Formula  Symmetry  Case  experiment  Theory  Remark  Result
TaNb2WS8  Pmm2  Cl substituting for S (next to 1 Nb and 2 Ta), 1 in 16  -  HISS+SOC  -  electronic DOS in a window of about ±0.4 eV centered on the Fermi energy 0.287 states/eV per atom
MnFe2Co2  Fmmm  -  -  DFT-r2SCAN  -  mean atomic volume 12 Å³/atom
Ga6N4PAs  P3m1  neutral Ga vacancy (site 1 of 6), 36-atom cell, from the pure elements  -  DFT-r2SCAN  -  defect formation energy 4.9 eV
vacancy-ordered double perovskite Cs2TeBr6  -  Cl at the Br position (ClBr), 1 in 24  undoped Cs2TeBr6 (Fm-3m): optical gap = 2.2 eV (optical)  DD-r2SCANH  -  theoretical largest spacing between adjacent energy levels near the Fermi level 3.843 eV; theoretical energy gap between occupied and unoccupied states 3.843 eV
MgTi2Ir2  P4/mbm  -  -  DFT-r2SCAN  -  cell length a 7.457 Å; lattice parameter c 2.940 Å; mass density 10.25 g/cc; average distance from each atom to its closest neighbor 2.665 Å; separation of the closest pair of atoms 2.612 Å
Fe2Ni7  P-31m  Pd substituting for Ni (next to 6 Fe and 6 Ni), 1 in 21  -  DFT-r2SCAN  -  cell length a 4.335 Å; lattice parameter c 6.090 Å; mean distance between the dopant and its 12 nearest neighbours 2.543 Å; volume change per atom 1.874 %
Sc2Au4ZnGa  R-3m  (11-20) facet, 4.6 Å film  -  DFT-HSE06  -  WF 4.1 eV
Sc3NbO  R-3m  Sn at the Nb position (SnNb), 1 in 7  -  r2SCAN+D3(BJ)-ATM  -  substitutional energy -3.5 eV
Ti4WRu3  P4/mmm  -  -  DFT-r2SCAN  -  mean atomic volume 15 Å³/atom
Co2Ag2Cu  R3m  (11-20) facet, 8.0 Å film  -  DFT-PBEsol  doubtful  spin polarization near the Fermi level -60.98 %
InAl2P2As  I-4m2  (1 0 0) facet, 6.0 Å film  -  DFT-r2SCAN  -  theoretical energy gap 0.7 eV
SrCaPd2O6  Amm2  -  -  MACE-MPA-0 (machine-learned potential)  -  isotropic aggregate V_S 3.151 km s⁻¹; Debye temperature from elastic wave velocities 455.0 K